Crystal	Space group	System	Functional	Volume [Å³/atom]	measured
Pb2HfO4	I4/mmm	at 12 GPa	MACE-MPA-0 (machine-learned potential)	15	-
Sc2SeO5	Aem2	-	HSE06+D3(BJ)	12	-
HfTeSe4	C2/m	-	PET-MAD-S 1.6+D3(BJ) (machine-learned potential)	27	-
Mg2SrBaSi2	P4mm	-3.6% strain applied along the [100] axis	GGA-PBEsol	26	-
RuNaS2	P-3m1	-	PET-OMat-S (machine-learned potential)	18	-
TiCdCu2Se4	Pmm2	-	PET-MAD-S 1.6 (machine-learned potential)	23	-
Zr12Cu3Ni	I4/mmm	-	r²SCAN	20	-
C5H7N11O6	P-1	pressure: 4 GPa	SCAN+rVV10	8	C5H7N11O6 (P-1) at ambient pressure: volume = 9.97 Å³/atom (150 K, diffraction)
chromium(III) selenide	P-31c	-	GGA-PBEsol	19	Cr2Se3 (R-3): volume = 19.49 Å³/atom (diffraction)
VRu3	Pm-3m	-	r²SCAN	14	-
Zr3Ni3Ge2Si	P-62m	-	MACE-MPA-0 (machine-learned potential)	16	-
WVB4	Pmmm	+1% strain applied along the [100] axis	GGA-PBEsol	8	-
HgCd3S4	R3m	under biaxial strain of +2% in the (11-20) plane	Stillinger-Weber (force field)	26	-
1T-NbSe2	P-3m1	-	GFN1-xTB (tight binding)	17	NbSe2 (P-6m2): volume = 21.56 Å³/atom (diffraction)
TiAl3-type Pd3Ta	-	pressure: 20 GPa	r²SCAN	14	Pd3Ta (I4/mmm) at ambient pressure: volume = 15.01 Å³/atom (diffraction)
hcp aluminum	P6_3/mmc	-	BEEF-vdW	16	Al (Fm-3m): volume = 16.60 Å³/atom (diffraction)